Computed values

| crystal | space group | system | functional | remark | V/N [Å³ per atom] | lab value |
|---|---|---|---|---|---|---|
| RuTi3CN | Amm2, #38 | - | r2SCAN | - | 12 | - |
| RuCu4 | I4/mmm, #139 | - | SG4 | - | 12 | - |
| CuSn2 | Pnnm | - | MACE-MPA-0 (machine-learned potential) | doubtful: it relaxed to a cell whose proportions differ from the given one's by over 8% | 23 | - |
| VMoC | P31m, #157 | - | r2SCAN | - | 12 | - |
| hexagonal cadmium telluride | - | +3% biaxial strain in the (11-20) plane | r²SCANh+SOC | - | 36 | unstrained CdTe (F-43m): volume = 34.01 Å³/atom (diffraction) |
| CuGa2AsSe2 | I-4m2 | - | PET-MAD-S 1.6 (machine-learned potential) | - | 22 | - |
| TiW | Pmm2, #25 | - | LDA | - | 16 | - |
| RbTaF3 | Pm-3m, #221 | -0.75% biaxial strain in the (001) plane | r2SCAN | - | 16 | - |
| MgZnAl | Imma | - | AM05 | - | 17 | - |
| ordered Mg0.25Cd0.75S0.5Se0.5 | Pm, #6 | - | HSE06 | - | 27 | - |
| Cs2PuBr6 | P-3m1 | - | PBEsol | - | 36 | - |
| ordered Hf0.5Zr0.5Mo2 | F-43m, #216 | - | LDA | - | 17 | - |